Simulation summary

Ti3N2 (R-3c), (0001) surface, 7.2 Å film
functional: BLYP
density of states within about 0.2 eV of the Fermi level: 0.925 states/eV per atom

Cs2ClBr (P4/mmm), S substituting for Br, under +1.2% of biaxial strain in the (001) plane, 25% S
functional: hybrid DFT (HSE06)
computed widest gap near the Fermi level: 4.210 eV
computed gap between filled and empty levels: 0.000 eV
net spin moment of the cell: 1 μB
largest spin moment on one atom: 0.529 μB

trigonal silver indium selenide (AgInSe2) (P3m1), (11-20)-oriented surface, 4.3 Å thick film
functional: DFT-PBEsol
computed smallest direct gap: 1.906 eV
lab value: bulk AgInSe2 (I-42d): band gap = 1.18 eV

orthorhombic intermetallic RuIrNiCu (Pmm2)
functional: DFT-PBE
density of states within about 0.2 eV of the Fermi level: 1.017 states/eV per atom
mean Fermi velocity: 2.999 10⁵ m/s
shear modulus (Hill average): 109.9 GPa
Young's modulus (Hill average): 285.8 GPa
Poisson's ratio (Hill average): 0.300
longitudinal speed of sound in a polycrystal: 5.369 km/s

trigonal barium lead titanium oxide (Ba2PbTi3O9) (P3m1)
functional: revPBE
remark: doubtful: the cell and its end members may not have kept one structure
energy of mixing from BaTiO3 and PbTiO3 in the R3m structure: 1.776 meV/atom

Sr2HfTiO6 (Fm-3m)
functional: DFT-PBEsol
volume: 12.7 Å³/atom

cubic ordered K0.5Na0.5Ta0.5Nb0.5O3 (F-43m)
functional: DFT-PBE
formation energy: -2.60 eV/atom

PbSi4C5 (I-4), neutral Si interstitial, 30-atom cell, from the pure elements
functional: DFT-PBEsol
formation energy: 7.47 eV

L12 Fe3Pt (Pm-3m)
functional: DFT-PBEsol
remark: doubtful: it includes the strain energy of another functional's geometry
formation energy: -0.02 eV/atom

In2PAs (P3m1)
functional: GFN1-xTB (tight binding)
elastic constant C44: 14.95 GPa
Poisson's ratio (Hill average): 0.354
longitudinal speed of sound in a polycrystal: 4.115 km/s
transverse speed of sound in a polycrystal: 1.954 km/s
elastic Debye temperature: 217.5 K

orthorhombic gold oxide (Au2O3) (Fdd2), (010)-oriented surface, 6.4 Å thick film
functional: DFT (LDA)
ionization potential: 6.90 eV

D019 ZrNi3 (P63/mmc)
functional: r2SCAN+SOC
density of states within about 0.4 eV of the Fermi level: 0.337 states/eV per atom

monoclinic ordered Ge1.5Si1.5N4 (C2), Va_Ge^× (site 1 of 2), 28-atom cell, μ_i = μ_i(pure element)
functional: SevenNet-0 (machine-learned potential)
formation energy: 8.25 eV

rhombohedral Hf2Zr2CN3 (R-3m)
functional: r2SCAN+rVV10
density of states within about 0.4 eV of the Fermi level: 0.276 states/eV per atom

(11-20) rhombohedral ordered InAs0.5Sb0.5 surface (R-3m), 4.1 Å thick film
functional: DFT-PBE
work function: 4.69 eV

trigonal GeSi11 (P3m1), Al_Si (site 3 of 11), on 1 of 44 sublattice sites
functional: DFT-PBEsol
remark: doubtful: the moment doesn't fit the electron count, so bands are partly filled on this k-mesh
computed gap between filled and empty levels: 0.000 eV

wurtzite InN (P63mc), (11-20) surface, 7.1 Å film
functional: DFT-PBE
surface energy: 1.25 J/m2

monoclinic Pb6S5Se (P2/m)
functional: optB88-vdW
computed widest gap near the Fermi level: 0.413 eV
computed gap between filled and empty levels: 0.413 eV

trigonal Mg3ICl5 (P31m), Cl_i^×, 27-atom cell, μ_i = μ_i(pure element)
functional: DFT (LDA)
remark: doubtful: it includes the strain energy of another functional's geometry
formation energy: 1.25 eV

orthorhombic ordered Sn0.75Ge0.25O2 (Cmmm), Va_O^× (site 3 of 3), 24-atom simulation cell
functional: DFT-PBE
mean outward shift of the defect site's first shell of neighbours: -0.078 Å
largest shift of a host atom: 0.092 Å

Ga3AlN4 (Pm)
functional: RPBE
remark: doubtful: it includes the strain energy of another functional's geometry
formation energy: -0.45 eV/atom

(11-20) rhombohedral ordered Hg0.5Cd0.5Se0.5Te0.5 surface (R3m), 6.8 Å thick film
functional: hybrid DFT (HSE06)
electron affinity: 3.99 eV

AgCuIn4 (I422)
functional: DFT-PBEsol
density of states within about 0.2 eV of the Fermi level: 0.387 states/eV per atom

SnGeSeTe (R3m)
functional: rev-vdW-DF2
bulk modulus: 35 GPa

TaCo3 (R-3m), (0001) surface, 16.4 Å film
functional: DFT-PBEsol
mean distance to the nearest neighbour: 2.468 Å
distance between the film's outermost nuclei: 14.39 Å
shortest distance between two atoms: 2.397 Å

trigonal ordered W0.5Mo0.5Se2 (P-3m1), vanadium substitutional on molybdenum, on 1 of 6 sublattice sites
functional: DFT (LDA)
computed widest gap near the Fermi level: 0.473 eV
computed gap between filled and empty levels: 0.000 eV
lab value: W0.5Mo0.5Se2 (monolayer, P63/mmc): optical gap = 1.63 eV (monolayer, 12 K, photoluminescence)

trigonal yttrium scandium aluminum nitride (YScAlN3) (P3m1), (11-20)-oriented surface, 6.4 Å thick film
functional: DFT (LDA)
electron affinity: 2.38 eV

rhombohedral PbPTe3 (R-3)
functional: r2SCAN+rVV10
computed band gap: 1.12 eV

(100) tetragonal intermetallic ZrLi surface (P4/nmm), 7.5 Å thick film
functional: DFT-PBE
remark: doubtful: it includes the strain energy of another functional's geometry
surface energy: 1.15 J/m2

(0001) C40 NbSi2 surface (P6422), 11.0 Å thick film
functional: DFT-PBEsol
mean distance to the nearest neighbour: 2.572 Å
distance between the film's outermost nuclei: 8.826 Å
shortest distance between two atoms: 2.544 Å

tetragonal barium titanium oxide (Ba2TiO4) (I4/mmm), Va_O^× (next to 2 Ti), 35-atom cell, μ_i = μ_i(pure element)
functional: MACE-MPA-0+D3(BJ) (machine-learned potential)
formation energy: 5.33 eV

HfTi2 (C2/m), (100) surface, 9.7 Å film
functional: DFT-PBEsol
density of states within about 0.2 eV of the Fermi level: 1.444 states/eV per atom